Q: What does r2SCANh give for Al<sub>12</sub>CuAg<sub>11</sub>Se<sub>12</sub>S<sub>12</sub> (space group P1)?
A: The volume per atom is 22.5 Å³/atom.

Task: estimate the r2SCAN meta-GGA result for Ti<sub>2</sub>Ge (space group P6<sub>3</sub>/mmc).
Answer: volume per atom 15.6 Å³/atom

Experimentally, Pd5Sr (P6/mmm) has a volume of 18.37 Å³/atom (diffraction).
Q: What does r2SCAN meta-GGA give for Pd<sub>5</sub>Sr (space group P6/mmm)?
A: The volume per atom is 18.6 Å³/atom.

Q: What does r2SCAN meta-GGA give for zincblende AlP?
A: The volume per atom is 20.6 Å³/atom.

Experimentally, Rh3Ti (Pm-3m) has a volume of 13.96 Å³/atom (diffraction).
Task: estimate the r2SCAN meta-GGA result for L12 Rh<sub>3</sub>Ti.
Answer: volume per atom 13.9 Å³/atom

Task: estimate the r2SCAN+D4 result for Sb2OSe2 (space group P4/nmm).
Answer: volume per atom 22.1 Å³/atom

As measured, Ta2SnO6 (Cc) has a volume of 12.85 Å³/atom (diffraction).
Q: What does HSE06 hybrid DFT give for thoreaulite (Ta<sub>2</sub>SnO<sub>6</sub>)?
A: The volume per atom is 13.0 Å³/atom.

As measured, BaSiN2 (Cmce) has a volume of 15.09 Å³/atom (150 K, diffraction).
Task: estimate the r2SCAN meta-GGA result for BaSiN<sub>2</sub> (space group Cmce).
Answer: volume per atom 15.2 Å³/atom

Experimentally, FeTbO3 (Pnma) has a volume of 11.39 Å³/atom (diffraction).
Task: estimate the HSE06 hybrid DFT result for orthorhombic perovskite FeTbO<sub>3</sub>.
Answer: volume per atom 11.3 Å³/atom

Q: What does r2SCAN meta-GGA give for Fe<sub>7</sub>Mn<sub>2</sub> (space group P-3m1)?
A: The volume per atom is 12.5 Å³/atom.

Q: What does HSE06 hybrid DFT give for sulvanite-type NbCu<sub>3</sub>Te<sub>4</sub> (space group P-43m)?
A: The volume per atom is 27.3 Å³/atom.

Task: estimate the r2SCAN+rVV10 result for monoclinic HoMoO4Br (space group C2/m, no. 12).
Answer: volume per atom 17.2 Å³/atom

Q: What does r2SCAN meta-GGA give for NiW (space group P2<sub>1</sub>/m)?
A: The volume per atom is 13.1 Å³/atom.

Task: estimate the r2SCAN+rVV10 result for Bi<sub>3</sub>In<sub>2</sub>Rb<sub>3</sub> (space group Cmcm).
Answer: volume per atom 38.2 Å³/atom

Task: estimate the r2SCAN meta-GGA result for Na4MgSi2Se6 (space group C2).
Answer: volume per atom 23.6 Å³/atom

Task: estimate the r2SCAN+rVV10 result for Pt<sub>7</sub>Co<sub>3</sub> (space group C2/m).
Answer: volume per atom 14.1 Å³/atom

Task: estimate the r2SCAN meta-GGA result for Bi<sub>2</sub>Ca<sub>3</sub>Ge<sub>3</sub>O<sub>12</sub> (space group Ia-3d).
Answer: volume per atom 13.7 Å³/atom

Task: estimate the r2SCAN meta-GGA result for Zr<sub>5</sub>Ga<sub>2</sub>N<sub>3</sub> (space group R-3m).
Answer: volume per atom 15.3 Å³/atom

In experiments on Mg0.5Cd0.5CO3 (R-3), the volume is 10.30 Å³/atom (diffraction).
Q: What does r2SCAN+rVV10 give for cadmium dolomite (Mg<sub>0.5</sub>Cd<sub>0.5</sub>CO<sub>3</sub>)?
A: The volume per atom is 10.2 Å³/atom.

Task: estimate the r2SCAN+rVV10 result for In<sub>3</sub>CuSb<sub>2</sub>Te<sub>2</sub> (space group Cm).
Answer: volume per atom 32.4 Å³/atom

Experiment gives ZrNa2SiO5 (P21/c) a volume of 12.52 Å³/atom (diffraction).
Q: What does r2SCAN meta-GGA give for ZrNa<sub>2</sub>SiO<sub>5</sub> (space group P2<sub>1</sub>/c)?
A: The volume per atom is 12.6 Å³/atom.

When RbBS2 (R-3c) is measured, the volume is 26.48 Å³/atom (diffraction).
Task: estimate the r2SCAN+rVV10 result for RbBS<sub>2</sub> (space group R-3c).
Answer: volume per atom 26.5 Å³/atom

Task: estimate the r2SCAN meta-GGA result for CuZr15O32 (space group P1).
Answer: volume per atom 11.2 Å³/atom

Experiment gives BaLu2Se4 (Pnma) a volume of 27.54 Å³/atom (293 K, diffraction).
Task: estimate the r2SCAN meta-GGA result for BaLu2Se4 (space group Pnma).
Answer: volume per atom 27.9 Å³/atom

Task: estimate the r2SCAN meta-GGA result for Al<sub>4</sub>Fe<sub>3</sub>Mn (space group P4/mmm) (treated as non-magnetic).
Answer: volume per atom 11.6 Å³/atom

Q: What does r2SCAN meta-GGA give for TaS<sub>5</sub> (space group P2<sub>1</sub>/m)?
A: The volume per atom is 22.4 Å³/atom.

Q: What does r2SCAN+rVV10 give for NbLiN<sub>2</sub> (space group Pnma)?
A: The volume per atom is 11.7 Å³/atom.

Q: What does r2SCAN meta-GGA give for La16CuSi11 (space group P-4)?
A: The volume per atom is 28.9 Å³/atom.

Task: estimate the r2SCANh result for Ag8Cd15Ga8GeS32 (space group P1).
Answer: volume per atom 23.5 Å³/atom

Q: What does BEEF-vdW give for HoPdGa4 (space group Cmcm)?
A: The volume per atom is 18.8 Å³/atom.

Q: What does r2SCAN+rVV10 give for ScRbSe<sub>2</sub> (space group R-3m)?
A: The volume per atom is 27.1 Å³/atom.

Task: estimate the r2SCAN meta-GGA result for Ti3ZnN (space group Pm-3m).
Answer: volume per atom 13.6 Å³/atom